Task: estimate the PBE+D3 result for ordered GaTe0.25Se0.25S0.5 [No. 156].
Answer: mh* (harmonic average over directions) 0.247 m₀

Q: What does PBE+U give for TiSiO4 (titanium orthosilicate) [No. 82]?
A: The mh* (harmonic average over directions) is 2.485 m₀, the G_VRH is 12.31 GPa, the Hill-averaged Young's modulus is 24.69 GPa, the elastic constant C11 is 33.55 GPa and the elastic constant C12 is -19.21 GPa.

Task: estimate the PBEsol result for wurtzite indium monophosphide.
Answer: mh* (harmonic average over directions) 0.142 m₀
As measured, InP (P63mc) has a hole mass of 0.81 m_e (nanostructure, along c, magneto-photoluminescence up to 29 T).

Task: estimate the PBE result for ordered FeTa0.5Nb0.5O4 [No. 44] (remark: not the ground state).
Answer: mh* (harmonic average over directions) 2.510 m₀ and maximum atom-resolved spin moment 4.259 μ_B

Task: estimate the PBEsol result for C [Ia-3] (-2.4% biaxial strain in the (110) plane).
Answer: mh* (harmonic average over directions) 0.486 m₀, E_strain 24.81 meV atom⁻¹ and mean in-plane normal stress in the tension-positive convention -31.19 GPa
In experiments on unstrained C (diamond, Fd-3m), the hole mass is 0.75 m_e (300 K, density-of-states).

Q: What does r2SCAN give for Sr2SnTiO6 [No. 123] (remark: doubtful)?
A: The mh* (harmonic average over directions) is 1.142 m₀.

Task: estimate the PBE result for ordered Sn0.5Ge0.5Sb2S4 [No. 1].
Answer: mh* (harmonic average over directions) 0.678 m₀

Task: estimate the PBE result for YLuSi2O7 [No. 5] (-0.75% biaxial strain in the (001) plane).
Answer: mh* (harmonic average over directions) 2.721 m₀, E_strain 1.092 meV atom⁻¹ and mean in-plane normal stress in the tension-positive convention -1.613 GPa

Task: estimate the rSCAN result for ScAl3O6 [No. 146] (-1.5% biaxial strain in the (0001) plane) (remark: doubtful).
Answer: mh* (harmonic average over directions) 2.801 m₀

Q: What does PBEsol give for ordered Ca0.5Sr0.5SnO3 [No. 123] (remark: doubtful)?
A: The mh* (harmonic average over directions) is 0.989 m₀.

Q: What does r2SCAN give for B6As [R-3m]?
A: The mh* (harmonic average over directions) is 0.595 m₀.

Task: estimate the LDA result for WS2 (tungsten(IV) sulfide) [No. 194] (+1.5% uniaxial strain along [1-100]).
Answer: mh* (harmonic average over directions) 0.612 m₀, E_strain 2.767 meV atom⁻¹ and uniaxial stress (tension positive) 3.612 GPa
Experimentally, WS2 (single layer, P63/mmc) has a hole mass of 0.4 m_e (monolayer, film, 110 K, ARPES).

Task: estimate the mBJ result for Sc2TaNbO8 [P2] (+2.25% shear strain between [010] and [100]) (remark: doubtful).
Answer: mh* (harmonic average over directions) 3.229 m₀

Task: estimate the PBEsol result for KCO2 [No. 12] (remark: doubtful).
Answer: mh* (harmonic average over directions) 4.085 m₀

Q: What does r2SCAN give for an isolated sheet of Sb2Se2Te?
A: The mh* (harmonic average over directions) is 0.668 m₀.

Task: estimate the PBEsol result for HfMoO5 [Pmn21] (at 4 GPa) (remark: doubtful).
Answer: mh* (harmonic average over directions) 3.275 m₀